Computed values

MnNb2O7 [C2/c, #15] by derived from a Pourbaix diagram (r2SCAN+U, with tabulated energies of ions and oxides) => highest energy above the Pourbaix hull per Mn atom at pH 0 for potentials from 1.23 to 1.8 V 1.15 eV
Sc2TiZnN [P4/mmm, #123] by r2SCAN => atomic volume 15.7 Å³/atom
Cs2TlGdTe4 [I-42m, #121] by r2SCAN+rVV10 => computed smallest valence-to-conduction band separation at the same k-point 1.58 eV
Ti2TaO6 [C2/m, #12] by r2SCAN+U => computed smallest valence-to-conduction band separation at the same k-point 0.82 eV
LiAl11P10Te2 [P1, #1] by r2SCAN => atomic volume 21.7 Å³/atom
VTcCl6 [P-31c], transition: Néel by r2SCAN+U+rVV10 fit to orders, Monte Carlo => Néel temperature T_N from a fit to the energies of magnetic orderings 115 K
Ag3AuTe2 [P21, #4] by r2SCAN+rVV10 => bulk modulus 40 GPa [experimental value: Ag3AuTe2 (cubic petzite, I4132): bulk modulus 52 GPa (powder, high-pressure XRD)]
Gd2Pb [P63/mmc, #194] by PBE => density ρ 9.74 g/cc, energy above the convex hull of competing phases 27 meV atom⁻¹, cohesive energy 3.90 eV/atom, DOS at the Fermi level 1.00 per eV per atom
Cs3AcCl6 [R-3] by PBE => atomic volume 47.3 Å³/atom
LaAuO2 [R-3m, #166] by r2SCAN => atomic volume 19.4 Å³/atom
GdW2N4 [Pc, #7] by r2SCAN => magnetization M 0.00 Bohr magnetons per atom
6R-lead iodide by r2SCAN+rVV10 => bulk modulus 14 GPa [experimental value: PbI2 (CdI2 type, P-3m1): bulk modulus 14.71 GPa (298 K, isothermal, Hill average from single-crystal constants, Brillouin scattering)]